Task: estimate the LDA result for Cd2TeSO8 in P-4m2, no. 115 (at 1 GPa) (remark: doubtful: the cell may not be fully relaxed).
Answer: computed band-gap energy 2.0 eV

Q: What does DD-RSH-CAM give for orthorhombic indium vanadate?
A: The computed band-gap energy is 6.5 eV.

Q: What does HSE06 give for PbSiGe2 in Amm2 (+0.8% uniaxial strain along [100])?
A: The computed band-gap energy is 0.0 eV.

Task: estimate the SCAN result for Cu2Ni3Sn2 in C2/m (at 9 GPa).
Answer: computed band-gap energy 0.0 eV

Q: What does HSE06 give for orthorhombic BeSiN2 in Pna21 (+1.5% biaxial strain in the (001) plane, other dimensions held)?
A: The computed band-gap energy is 6.5 eV.

Task: estimate the HSE06@PBE result for PbCd5S3Se3 in P3m1, no. 156 (on the lattice of Cd5HgS3Se3).
Answer: computed band-gap energy 1.6 eV

Task: estimate the HSE06 result for MnP-type zirconium monotelluride in Pnma, no. 62 (at 1 GPa).
Answer: computed band-gap energy 0.0 eV

Q: What does HSE12 give for AlCuMg2 in P6_3/mmc, no. 194?
A: The computed band-gap energy is 0.0 eV.

Task: estimate the HSE06 result for Pb4SnSTe4 in R-3m.
Answer: computed band-gap energy 0.8 eV

Task: estimate the rMS-RPBEl result for V4CrFe3 in P4/mmm.
Answer: computed band-gap energy 0.0 eV

Q: What does PBEsol give for MoPbF6 in P312, no. 149?
A: The computed band-gap energy is 0.0 eV.

Task: estimate the HSE06 result for AlInCu2S2Se2 in P1, no. 1.
Answer: computed band-gap energy 1.8 eV

Task: estimate the TPSSh result for Zn2MgSeTe2 in P3m1, no. 156.
Answer: computed band-gap energy 1.4 eV

Experiment gives unstrained Ta2SrK2O7 (I4/mmm) a band gap of 3.8 eV (powder, diffuse reflectance).
Task: estimate the HSE06 result for Ta2SrK2O7 in I4/mmm, no. 139 (-1% uniaxial strain along [110]).
Answer: computed band-gap energy 3.6 eV

Q: What does r2SCAN give for Ni2PdCuSn4 in P-3m1?
A: The computed band-gap energy is 0.0 eV.

Task: estimate the HSE06 result for MgZn2WN4 in I-42m.
Answer: computed band-gap energy 3.6 eV